1. vacancy-ordered double perovskite K2TiCl6: HSE03 calculated band gap 3.13 eV
2. monoclinic TiSiGe (P2/c), Ti_Si× center, 24-atom supercell, referenced to the pure elements: DFT (PBE) (remark: doubtful: it includes the strain energy of another functional's geometry) defect formation energy 0.78 eV
3. rhombohedral Lu3GaO6 (R-3): DFT (PBEsol) energy of formation -3.19 eV/atom
4. rhombohedral GeLuScTiO6 (R3): DFT (r2SCAN) calculated band gap 2.08 eV
5. LiNbO3-type LiTaO3: hybrid DFT (HSE06) calculated band gap 5.18 eV; vs measured: band gap = 4.8 eV (powder, UV-vis diffuse reflectance)
6. (10-10)-oriented trigonal Fe2Si surface (P-3m1), 6.8 Å thick film: DFT (PBE) density of states within about 0.2 eV of the Fermi level 0.804 states/eV per atom, spin polarisation near the Fermi level -21.09 %, largest spin moment on one atom 2.337 μB
7. (111)-oriented beta-Co surface, 10.0 Å thick film: DFT (PBEsol) net moment 1.63 μB/atom
8. (010)-oriented orthorhombic ordered Sn0.5Ge0.5O2 surface (Cmmm), 6.6 Å thick film: PW91 (remark: doubtful: it includes the strain energy of another functional's geometry) surface energy 0.82 J/m2
9. monoclinic ZrVS2Se2 (Pm), sheet, 2 layers thick: PBE+D3(BJ) density of states within about 0.2 eV of the Fermi level 0.483 states/eV per atom, spin polarisation near the Fermi level 78.28 %, largest spin moment on one atom 1.125 μB
10. (11-20)-oriented rhombohedral ordered In0.4Ga0.6P surface (R3m), 7.9 Å thick film: DFT (PBEsol) surface energy 0.71 J/m2
11. SnReS4 (P-6m2), Se substituting for S (next to 3 Re), 1 in 16: r²SCAN+rVV10 density of states within about 0.4 eV of the Fermi level 0.315 states/eV per atom
12. CrNbC2 (P-6m2), (11-20) surface, 5.8 Å film: MACE-MPA-0 (machine-learned potential) surface energy 2.14 J/m2
13. LiCrSSe (R3m): WC largest spin moment on one atom 2.776 μB
14. WSe2, Se_W× center in a sheet, cell size N_atoms = 36: DFT (PBEsol) ionization energy 4.79 eV
15. ZrTiSi4 (Amm2), (010) surface, 3.6 Å film: DFT (LDA) (remark: doubtful: it includes the strain energy of another functional's geometry) surface energy 2.36 J/m2
16. (10-10)-oriented 2H-SiC surface (P63mc), film thickness: 8.0 Å, termination: H: DFT (PBEsol) calculated smallest direct gap 3.064 eV; vs measured: bulk SiC (cubic, F-43m): smallest direct gap = 6.0 eV (300 K)
17. rhombohedral GaAlO3 (R-3), Pb_Ga center, 1-in-8 replacement: DFT (PBE) (remark: doubtful: it includes the strain energy of another functional's geometry) substitution energy 4.27 eV
18. monoclinic GaAl3PSb2As (Pm): PET-MAD-S 1.6 (machine-learned potential) volume 25.3 Å³/atom
19. (0001)-oriented hexagonal MnZn3 surface (P63/mmc), 8.7 Å thick film: AM05 net moment 0.91 μB/atom
20. B2NP (P3m1), (11-20) surface, 4.3 Å film: DFT (PBEsol) surface energy 0.69 J/m2
21. (010)-oriented monoclinic ordered TiSi0.5Ge0.5 surface (C2/m), 5.4 Å thick film: DFT (PBEsol) mean distance to the nearest neighbour 2.616 Å, distance between the film's outermost nuclei 3.870 Å, shortest distance between two atoms 2.579 Å
22. (11-20)-oriented rhombohedral InScO3 surface (R3c), 10.8 Å thick film: DFT (r2SCAN) electron affinity 4.25 eV
23. face-centered cubic Pt: r²SCAN+SOC volume 15.3 Å³/atom; vs measured: volume = 15.08 Å³/atom (diffraction)
24. Cu2WP2Cl2, sheet: DFT (PBEsol) (remark: doubtful) ionization energy 4.48 eV